DFT results

Task: estimate the PET-OMAD-S (machine-learned potential) result for LiIrGa$_2$ (space group Fm$\bar{3}$m) (external pressure of 12 GPa) (remark: without LO-TO splitting).
Answer: highest phonon wavenumber at q = 0 (without LO–TO splitting) 415 cm^-1

Q: What does PET-OMAD-S (machine-learned potential) give for BAl3As4 (space group R3m) (remark: without LO-TO splitting)?
A: The highest phonon wavenumber at q = 0 (without LO–TO splitting) is 619 cm^-1.

Task: estimate the DFT-PBEsol result for BaAlGe (space group I4$_1$md) (remark: without LO-TO splitting).
Answer: highest phonon wavenumber at q = 0 (without LO–TO splitting) 295 cm^-1

Q: What does DFT-PBEsol give for LiAg$_2$Si (space group Fm$\bar{3}$m) (remark: without LO-TO splitting)?
A: The highest phonon wavenumber at q = 0 (without LO–TO splitting) is 357 cm^-1.

Q: What does PET-OMat-S (machine-learned potential) give for Zr$_2$RuC (space group P6$_3$/mmc) (remark: without LO-TO splitting)?
A: The highest phonon wavenumber at q = 0 (without LO–TO splitting) is 511 cm^-1.

Task: estimate the DFT-PBE result for Li2O (space group Fm-3m) (+0.75% shear strain between [001] and [110]) (remark: without LO-TO splitting).
Answer: highest phonon wavenumber at q = 0 (without LO–TO splitting) 525 cm^-1
In experiments on unstrained Li2O (antifluorite, Fm-3m), the highest zone-centre phonon is 520 cm⁻¹ (powder, Raman spectroscopy).

Task: estimate the DFT-PBEsol result for magnesium silicide (Mg$_2$Si) (space group Fm$\bar{3}$m) (remark: without LO-TO splitting).
Answer: highest phonon wavenumber at q = 0 (without LO–TO splitting) 282 cm^-1
As measured, it has a highest zone-centre phonon of 267 cm⁻¹ (at 300 K).

Task: estimate the DFT-PBE result for TiNiGe half-Heusler (remark: without LO-TO splitting).
Answer: highest phonon wavenumber at q = 0 (without LO–TO splitting) 275 cm^-1

Task: estimate the PET-OMat-S+D3(BJ) (machine-learned potential) result for Al$_3$PAs$_2$ (space group P3m1) (remark: without LO-TO splitting).
Answer: highest phonon wavenumber at q = 0 (without LO–TO splitting) 435 cm^-1

Q: What does PET-OMat-S (machine-learned potential) give for HfTi$_2$N$_3$ (space group I4/mmm) (remark: without LO-TO splitting)?
A: The highest phonon wavenumber at q = 0 (without LO–TO splitting) is 587 cm^-1.

Task: estimate the PET-OMAD-S (machine-learned potential) result for gallium arsenide (GaAs) (+1.2% strain applied along the [110] axis) (remark: without LO-TO splitting).
Answer: highest phonon wavenumber at q = 0 (without LO–TO splitting) 255 cm^-1
When unstrained GaAs (F-43m) is measured, the highest zone-centre phonon is 269.1 cm⁻¹ (polycrystal, 295 K, micro-Raman).

Task: estimate the DFT-PBEsol result for CsCl-type potassium iodide (remark: without LO-TO splitting).
Answer: highest phonon wavenumber at q = 0 (without LO–TO splitting) 75 cm^-1
As measured, KI (Fm-3m) has a highest zone-centre phonon of 101 cm⁻¹ (film, far-infrared transmission).

Task: estimate the DFT-PBEsol result for InPd$_2$Sb (space group P$\bar{6}$m2) (remark: without LO-TO splitting).
Answer: highest phonon wavenumber at q = 0 (without LO–TO splitting) 216 cm^-1

Q: What does MACE-MPA-0 (machine-learned potential) give for silver subfluoride (Ag$_2$F) (+2% [1$\bar{1}$00] uniaxial strain, lateral dimensions fixed) (remark: without LO-TO splitting)?
A: The highest phonon wavenumber at q = 0 (without LO–TO splitting) is 235 cm^-1.

Q: What does PET-OMAD-S (machine-learned potential) give for InBNP (space group P3m1) (remark: without LO-TO splitting)?
A: The highest phonon wavenumber at q = 0 (without LO–TO splitting) is 898 cm^-1.

Q: What does PET-OMAD-S (machine-learned potential) give for zirconium silicon selenide (ZrSiSe) (space group P4/nmm) (remark: without LO-TO splitting)?
A: The highest phonon wavenumber at q = 0 (without LO–TO splitting) is 318 cm^-1.